Simulation summary

- Cd8ZrTi7O24 [R3, no. 146]: r2SCANh, of the electrons alone, at long wavelengths refractive index 2.261, Δn 0.141
- YAlO3 [Pnma]: r2SCAN G 125 GPa, Young's modulus of elasticity 314 GPa
- Tc5Si3(110) surface [I4/mcm, no. 140]: r2SCAN work function 4.86 eV
- CaNd3Te4 [R-3m, no. 166]: r2SCAN minimum plasma frequency over polarization directions 2.27 eV, intermediate principal plasma energy normalized to the largest 1, solar absorptivity of a planar surface 49 %, daylight transmittance at a film thickness of 200 nm 12 %, negative of the ratio of the real to the imaginary part of the permittivity at 555 nm 0.00, 555 nm reflectivity 7 %
- LiMgAl6 [Fm-3m]: PBEsol G 39 GPa, Young's modulus of elasticity 98 GPa
- CaCdSeS [R3m, no. 160]: HSE06+D3 average volume per atom 22.0 Å^3/atom
- Be4BN2 [P-3m1, no. 164]: r2SCAN calculated band gap 0.00 eV
- PrB2C2(001) surface [P4/mbm, no. 127], another cut: r2SCAN surface energy γ 1.77 J m-2
- PbSnS2 [R3m, no. 160], wavelength: 248: HSE06 with independent particles α_HSE06(248 nm) 134.34 per μm, ε∞ (HSE06-IPA) 15.05
- Nb5Ni2B5 [Cmcm, no. 63]: r2SCAN bulk modulus B0 268 GPa
- MnSiP5 [P-1]: r2SCAN, of the electrons alone, at long wavelengths Δn 0.124, refractive index 4.251
- ScInSe2 [R-3m, no. 166]: HSE06 calculated smallest valence-to-conduction band separation at the same k-point 1.46 eV
- Ge3Se4 [R-3m, no. 166]: r2SCAN+D3 formation energy per atom -0.19 eV atom⁻¹
- Ac3C4 [Cmmm, no. 65]: r2SCAN average volume per atom 20.3 Å^3/atom
- NaSrHgBi [F-43m, no. 216]: r2SCAN+rVV10 formation energy per atom -0.71 eV atom⁻¹
- molybdenum trioxide [R3c, no. 161]: r2SCAN calculated smallest valence-to-conduction band separation at the same k-point 2.82 eV; vs measured: MoO3 (orthorhombic alpha-MoO3, Pnma): smallest direct gap 3.2 eV (nanostructure, diffuse reflectance spectroscopy)